DFT results

| formula | space group | experiment | method | remark | result |
|---|---|---|---|---|---|
| MnZrSi | Pnma, #62 | - | DFT (r2SCAN) | - | largest atomic moment 3.23 μB; magnetisation 0.00 T; size of the spin polarisation at Fermi level 0.00 %; lead of parallel spins over the best other order -71 meV per magnetic atom |
| GaNi2O4 | Fd-3m, #227 | - | DFT (r2SCAN) | - | largest atomic moment 1.34 μB; magnetisation 0.51 T; size of the spin polarisation at Fermi level 100 %; lead of parallel spins over the best other order 10 meV per magnetic atom |
| V5MgO10 | P1, #1 | - | r²SCAN+U | - | largest atomic moment 1.46 μB; magnetisation 0.47 T; lead of parallel spins over the best other order 3 meV per magnetic atom |
| AgRh2Ba6 | C2/m, #12 | - | r²SCAN+rVV10 | the magnetic order is undecided | largest atomic moment 0.02 μB; magnetisation 0.01 T; size of the spin polarisation at Fermi level 15 % |
| CrCaBaF7 | P2_1/c, #14 | - | r²SCAN+U | the magnetic order is undecided | largest atomic moment 2.39 μB; magnetisation 0.25 T; lead of parallel spins over the best other order 0.0 meV per magnetic atom |
| IrCo5 | P-62m, #189 | - | DFT (r2SCAN) | - | largest atomic moment 1.97 μB; magnetisation 1.66 T; size of the spin polarisation at Fermi level 64 %; lead of parallel spins over the best other order 137 meV per magnetic atom |
| PuSb | P4/mmm, #123 | PuSb (Fm-3m): ordered moment = 0.75 μB (for Pu, at a low temperature, by neutron diffraction, on a single crystal), saturation moment per atom = 0.335 μB (magnetization along the easy [100] axis) | DFT (r2SCAN) | the magnetic order is undecided | largest atomic moment 5.42 μB; magnetisation 0.00 T; size of the spin polarisation at Fermi level 0.00 % |
| tetragonal Mn2B | I4/mcm, #140 | - | DFT (r2SCAN) | - | largest atomic moment 2.62 μB; magnetisation 0.03 T; size of the spin polarisation at Fermi level 39 %; lead of parallel spins over the best other order -277 meV per magnetic atom |
| MnZnO3 | R-3, #148 | - | DFT (r2SCAN) | the magnetic order is undecided | largest atomic moment 2.53 μB; magnetisation 0.72 T; lead of parallel spins over the best other order 0.0 meV per magnetic atom |
| orthoferrite FeTbO3 | - | ordered moment = 8.6 μB (for Tb, 1.5 K), saturation magnetisation = 0.0137 T (orthorhombically distorted perovskite) | r²SCAN+U | 4f moments left out | largest atomic moment 3.93 μB; magnetisation 0.00 T; lead of parallel spins over the best other order -210 meV per magnetic atom |
| Mn2Na3Cl8 | C2/m, #12 | - | r²SCAN+U+rVV10 | - | largest atomic moment 4.15 μB; magnetisation 0.35 T; size of the spin polarisation at Fermi level 100 %; lead of parallel spins over the best other order 5 meV per magnetic atom |
| PtRb2Sb | Cmcm, #63 | - | r²SCAN+rVV10 | the magnetic order is undecided | largest atomic moment 0.15 μB; magnetisation 0.05 T; size of the spin polarisation at Fermi level 40 % |
| NiFe3P2 | Pmm2, #25 | - | DFT (r2SCAN) | the magnetic order is undecided | largest atomic moment 2.40 μB; magnetisation 0.00 T; size of the spin polarisation at Fermi level 0.00 %; lead of parallel spins over the best other order -14 meV per magnetic atom |
| FeNa6O4 | Cmc2_1, #36 | - | r²SCAN+U | the magnetic order is undecided | largest atomic moment 3.22 μB; magnetisation 0.32 T; lead of parallel spins over the best other order -1 meV per magnetic atom |
| CuGdLiTe4 | P4/nmm, #129 | - | DFT (r2SCAN) | the magnetic order is undecided | largest atomic moment 7.04 μB; magnetisation 0.43 T; size of the spin polarisation at Fermi level 1 %; lead of parallel spins over the best other order -3 meV per magnetic atom |
| Gd4CaON4 | I4/m, #87 | - | DFT (r2SCAN) | - | largest atomic moment 6.91 μB; magnetisation 2.15 T; lead of parallel spins over the best other order 2 meV per magnetic atom |
| Ca4MnFe3O10 | P21/c | - | r²SCAN+U | - | largest atomic moment 3.93 μB; magnetisation 0.00 T; lead of parallel spins over the best other order -132 meV per magnetic atom |
| MnIr8 | I4/mmm | - | DFT (r2SCAN) | - | largest atomic moment 3.34 μB; magnetisation 0.11 T; size of the spin polarisation at Fermi level 4 %; lead of parallel spins over the best other order 189 meV per magnetic atom |
| NbSr3O6 | P2_1/c, #14 | - | r²SCANh | the magnetic order is undecided | largest atomic moment 0.26 μB; magnetisation 0.08 T; lead of parallel spins over the best other order 1 meV per magnetic atom |
| Sn3Fe2Mn | Cmmm, #65 | - | DFT (r2SCAN) | - | largest atomic moment 3.27 μB; magnetisation 0.79 T; size of the spin polarisation at Fermi level 14 %; lead of parallel spins over the best other order 9 meV per magnetic atom |
| tapiolite Ta2FeO6 | - | ordered moment = 4.08 μB (for Fe) | DFT (r2SCAN) | - | largest atomic moment 3.46 μB; magnetisation 0.00 T; lead of parallel spins over the best other order -3 meV per magnetic atom |
| ilmenite FeTiO3 | R-3 | ordered moment = 4 μB (ilmenite, for Fe) | DFT (r2SCAN) | - | largest atomic moment 3.51 μB; magnetisation 0.91 T; lead of parallel spins over the best other order 24 meV per magnetic atom |
| Ni4SrO8 | C2/m, #12 | - | r²SCAN+U | the magnetic order is undecided | largest atomic moment 0.94 μB; magnetisation 0.14 T; lead of parallel spins over the best other order 0.0 meV per magnetic atom |
| Ga2Cr4CN | P-3m1, #164 | - | DFT (r2SCAN) | - | largest atomic moment 2.23 μB; magnetisation 0.00 T; size of the spin polarisation at Fermi level 0.00 %; lead of parallel spins over the best other order -101 meV per magnetic atom |